According to r2SCAN (on a learned potential's structures, which DFT didn't relax again where its forces were small, with any size correction from that potential's own relaxations), olivine-type calcium orthogermanate has an E_m (H_i, lowest-barrier path) of 0.39 eV. According to DFT (r2SCAN), the (100) face of Hf2Ti3Ge4 [P21/c, no. 14] (remark: on (100), O next to Hf and Ti, H to Ge and Hf) has an energy of dissociatively adsorbed H2O with adjacent fragments, using the r²SCAN functional of -2.13 eV. According to r2SCAN+rVV10, Y3ThSb4 [Cmmm, no. 65] has a formation energy per atom of -1.34 eV per atom. At the DFT (r2SCAN) level, pyrochlore gadolinium stannate shows a calculated band-gap energy of 3.59 eV. In the lab, it shows a band gap of 4.9 eV (experimental value quoted from Pei et al.). At the DFT (r2SCAN) level, the (21-30) face of Ta2Cr3Si [P63/mmc, no. 194] (no spin) shows a surface formation energy of 3.45 J m-2. According to DFT (r2SCAN), SmHfF7 [P21, no. 4] (remark: 4f levels left out) has a calculated band-gap energy of 7.63 eV. According to r2SCAN+rVV10, (NO2)8Au(AsF6)7F6 [P-1, no. 2] has a shear elastic modulus of 12 GPa and a tensile modulus of 31 GPa. At the DFT (PBEsol) level, PtSbTe [P213, no. 198] shows a shear elastic modulus of 44 GPa and a tensile modulus of 116 GPa. At the r2SCAN+rVV10 level, the (01-18) face of SrSn3Te4 [R-3m, no. 166] shows an ionization potential (IP) of 4.27 eV. According to DFT (r2SCAN), Ni48SiB15 [Cm] (no spin) has a formation energy per atom of -0.24 eV per atom. At the HSE06 with spin-orbit coupling level, BaCaSi [Pnma, no. 62] shows a calculated band-gap energy of 0.67 eV. According to HSEsol, Mg15BeTe8S8 [C2, no. 5] has a volume of 26.4 A^3/atom. According to hybrid DFT (HSE06), α-formamidinium tin iodide [Amm2, no. 38] has a calculated E_g^dir of 0.80 eV and a calculated fundamental gap including spin–orbit effects of 0.46 eV. According to HSE06+D3, ordered LiSn0.5Si0.5S2 [I-42m, no. 121] has a total magnetic moment per atom of 0.00 μB per atom. At the DFT (r2SCAN) level, InZr3N2 [P-6m2, no. 187] shows a calculated density of 7.37 g cm⁻³, a decomposition energy (negative if stable) of 70 meV atom⁻¹, a crystal binding energy relative to isolated atoms of 6.24 eV per atom and a density of states at the Fermi level of 0.66 per eV per atom. At the DFT (r2SCAN) level, BeSO4 [I-4] shows an elongation of the equilibrium crystal habit of 1.14, a flatness of the Wulff construction of 1, an area fraction of the dominant facet family in the Wulff shape of 62 %, an area-weighted mean surface energy from the Wulff construction of 0.59 J m-2, a nanoparticle formation energy (size 5 nm) of -1.922 eV per atom and a sphericity of the equilibrium crystal shape of 0.901. At the DFT (r2SCAN) level, CaNbN2 [I41/amd, no. 141] shows a calculated density of 5.55 g cm⁻³, a decomposition energy (negative if stable) of 184 meV atom⁻¹, a crystal binding energy relative to isolated atoms of 5.73 eV per atom and a density of states at the Fermi level of 0.36 per eV per atom. At the r2SCAN+rVV10 level, the (101) face of Ra3Sb4 [Fdd2, no. 43] shows a surface formation energy of 0.49 J m-2. According to DFT (r2SCAN), the (100) face of rock-salt hafnium nitride [Fm-3m, no. 225] (remark: on (100), O next to Hf, H to Hf and N) has a r²SCAN barrier height ΔE‡ for dissociating adsorbed H2O of 0.41 eV and a r2SCAN TS energy for H2O dissociation relative to the gas-phase molecule and clean surface of -0.434 eV. According to DFT (r2SCAN), YAM (YAM) has a total magnetic moment per atom of 0.00 μB per atom. At the DFT (r2SCAN) level, the (100) face of Hf3Zr2Al2Si2 [P21/c, no. 14] shows a surface formation energy of 1.75 J m-2. According to DFT (r2SCAN), a neutral vacant oxygen site (Va_O) in Zr3GeO8 [P-43m, no. 215] (O-rich) has a formation energy E_f of 4.58 eV. According to DFT (r2SCAN), SrNb15N20 [Cm, no. 8] has a bulk modulus B of 207 GPa. At the DFT (r2SCAN) level, ordered YTe0.25Se0.75 [P63/mmc, no. 194] shows an elongation of the equilibrium crystal habit of 1.04, a flatness of the Wulff construction of 1, an area-weighted mean surface energy from the Wulff construction of 0.76 J m-2, a nanoparticle formation energy (size 5 nm) of -1.755 eV per atom, a sphericity of the equilibrium crystal shape of 0.94 and a {0001} Wulff area fraction of 3.7 %.